DFT results

crystal, symmetry, case, method, remark, result, experimental value
RuNbO4, Cmmm, at the lattice parameters of VNbO4, rSCAN, -, net magnetic moment 0.2 μB/atom, -
ordered HgS0.625Se0.375, P3m1, -0.8% [0001] uniaxial strain, PBEsol, -, mean transverse strain 0.258 %, -
In4Ga2As3Sb3, Amm2, pressure: 6 GPa, PET-MAD-S 1.6 (machine-learned potential), -, volume 22 Å³/atom, -
WTiO4, Cmmm, -, PBEsol, -, longest distance from W to its first shell of neighbours 2.013 Å, -
Nb3W3C2N4, Cm, -, optB88-vdW, -, calculated band gap 0.0 eV, -
ordered InP0.75Sb0.25, R3m, -, r²SCAN, -, formation energy -0.3 eV/atom, -
ordered Si0.5Ge0.5, R-3m, "ε_biax = +1% in the (0001) plane, all other strains zero", Tersoff (force field), without LO-TO splitting, highest zone-center phonon frequency 494 cm-1, "Si0.5Ge0.5 (diamond-type random alloy, Fd-3m): highest zone-centre phonon 490 cm⁻¹ (film, 300 K, Raman scattering)"
MgScSe2I, I-4m2, -, PET-OMAD-S (machine-learned potential), -, elastic constant C44 14.81 GPa; Poisson's ratio (Hill average) 0.348; longitudinal speed of sound in a polycrystal 3.882 km/s; transverse speed of sound in a polycrystal 1.874 km/s; elastic Debye temperature 204.5 K, -
Mg2HfZrSi2, P-3m1, -, SevenNet-l3i5 (machine-learned potential), -, volume 18 Å³/atom, -
Sr2CoTeO6, I4/m, -, HSE06, "doubtful: the run may have ended in a false, metastable or unconverged electronic or spin state", calculated band gap 0.0 eV, -
ReMoO6, P4/mmm, +1% [100] uniaxial strain, MACE-MPA-0 (machine-learned potential), -, "energy relative to the unstrained cell 2.194 meV/atom; uniaxial stress, positive in tension 4.971 GPa", -
CoNiCu, I4mm, -, LDA, -, volume 10 Å³/atom, -